Computed values

TiNbO₄, (100)-oriented slab, t_film ≈ 10 Å, surface ∥ parent {110}_tet, S replacing the outermost O
functional: PBEsol
WF: 5.29 eV

W₂MoGeSi₅(0 1 0) slab in Cm, 4.5 Å thin film
functional: r2SCAN
D(E) averaged from about 0.2 eV below to about 0.2 eV above E_F: 0.477 states/eV per atom

Rb₂ClI in P4/mmm, S dopant on a Cl site, 1 in every 8 substituted
functional: PBEsol
calculated largest eigenvalue gap in the neighborhood of the Fermi level: 2.980 eV
calculated occupied-unoccupied gap: 0.398 eV

Ge7Si3 in Cm, As substituting for Si (site 1 of 3), 1 in 9
functional: PBEsol
substitutional energy: 0.54 eV

Pb₂SSe in R-3m
functional: HSE06
calculated energy band gap: 0.73 eV
experiment: PbS0.5Se0.5 (alloy, Fm-3m): band gap 0.33 eV (300 K)

TaNb₂N₃ in P2₁/m, F dopant on a N site (next to 3 Nb and 3 Ta), with 16.7% fluorine
functional: PBEsol
lattice parameter along the a axis: 5.829 Å
lattice parameter b: 2.972 Å
cell parameter along the c axis: 7.865 Å
mean dopant-site bond length (CN = 6): 2.461 Å
change in average atomic volume: 7.231 %

In₂AlP₃(0 1 0) slab in Imm2, 18.2 Å thin film
functional: RPBE
ionisation energy: 5.22 eV

Y₂C₂IBr, Se dopant on a Br site in a sheet, 1 in every 4 substituted
functional: PBE
remark: doubtful
WF: 5.06 eV